compound  space group  system  experiment  functional  remark  result
wurtzite BP  -  Sb-for-B substitution (SbB), on 1 of 36 sublattice sites  undoped BP (adamantine, F-43m): band gap 2.0 eV (300 K)  HSE  -  calculated largest energy gap near the Fermi level 1.222 eV; calculated E_LUMO − E_HOMO 0.000 eV
HfZr3CN3  P4mm  (110) surface, 4.6 Å film  -  r2SCAN+SOC  doubtful: it includes the strain energy of another functional's geometry  specific surface energy 1.7 J/m^2
SrCa2Al  P4/mmm  (110) facet, 5.3 Å slab  -  r²SCAN  -  specific surface energy 0.5 J/m^2
LaGa6Al  P4/mmm  Ni substituting for Al, 1 in 4  -  r2SCAN+rVV10  doubtful  energy of substitution -1.3 eV
GdLuO3  Pnma  -  -  MACE-MPA-0 (machine-learned potential)  -  volume per atom 14 Å^3/atom
CrNi2  I4/mmm  (001) facet, 5.3 Å slab  -  DFT-LDA  -  DOS within ~0.2 eV of EF 1.218 states/eV per atom
TiMnIrZn  F-43m  (110) facet, 4.2 Å slab  -  r²SCAN  doubtful  specific surface energy 1.8 J/m^2
Bi2Te3  -  2D slab  -  r²SCAN  -  EA 4.2 eV
YCo2Si2  I4/mmm  neutral Co-on-Si antisite defect (CoSi), 25-atom cell, μi = μi(pure element)  -  DFT-LDA  doubtful: it includes the strain energy of another functional's geometry  defect formation energy 2.5 eV
Ti5Se4  I4/m  (101) facet, 6.5 Å slab  -  r²SCAN  -  specific surface energy 1.4 J/m^2
MgMoRh2  P4/mmm  Ca-for-Mg substitution (CaMg), on 1 of 8 sublattice sites  -  PET-OMAD-S (machine-learned potential)  -  energy of substitution 0.9 eV
ScCoP  Pnma  neutral Sc vacancy (VSc), periodic cell with 24 atoms  -  r²SCAN  -  mean outward displacement of first-shell atoms from the defect site -0.028 Å; largest displacement magnitude among host-lattice atoms 0.142 Å
B1 PbTe  -  -  band gap 0.19 eV (rock salt, 4 K, earlier experiment)  TASK  -  calculated largest energy gap near the Fermi level 1.752 eV; calculated E_LUMO − E_HOMO 1.752 eV
Ca4YSe5  I4/m  -  -  HSE  -  DOS within ~0.2 eV of EF 0.218 states/eV per atom
CdAs2  I4122  -  band gap 1.0 eV (298 K)  SG4  -  calculated largest energy gap near the Fermi level 0.286 eV; calculated E_LUMO − E_HOMO 0.286 eV
ScAl2Si2  P-3m1  Mn substituting for Sc, 11.1% Mn  -  GGA-PBEsol  -  DOS within ~0.4 eV of EF 0.337 states/eV per atom; spin polarisation near the Fermi level -3.71 %; total spin magnetic moment of the cell 4.243 μ_B; largest local magnetic moment (spin contribution) 3.773 μ_B
Nb3B2  P4/mbm  Ti-for-Nb substitution (TiNb) (6-fold site), on 1 of 18 sublattice sites  -  r²SCAN  -  DOS within ~0.4 eV of EF 0.327 states/eV per atom
FrTl3I4  Cmmm  Pb-for-Tl substitution (PbTl) (site 1 of 2), on 1 of 12 sublattice sites  -  vdW-DF2  doubtful: it includes the strain energy of another functional's geometry  energy of substitution 1.6 eV
Ti2SbTe2  R-3m  neutral Te vacancy (VTe), periodic cell with 35 atoms  -  r2SCAN+D3(BJ)+SOC  -  DOS within ~0.4 eV of EF 0.812 states/eV per atom
LaAuO  P4/nmm  (101) surface, 14.1 Å film  -  HSE  -  specific surface energy 0.6 J/m^2
Ca2Al2O5  Ima2  Ru-for-Al substitution (RuAl) (4-fold site), on 1 of 8 sublattice sites  -  DD-RSH-CAM  -  calculated E_LUMO − E_HOMO 4.851 eV; total spin magnetic moment of the cell 3 μ_B; largest local magnetic moment (spin contribution) 1.918 μ_B
Ti2Ag5  I4/mmm  (110) facet, 10.2 Å slab  -  HSE  -  workfunction 3.8 eV
Ti4NbCN4  R-3m  neutral Ti vacancy (VTi) (next to 3 C and 3 N), periodic cell with 40 atoms  -  HSE  -  DOS within ~0.4 eV of EF 0.260 states/eV per atom
Hf2PdSi2  C2/m  -  -  GGA-PBEsol  -  DOS within ~0.4 eV of EF 0.416 states/eV per atom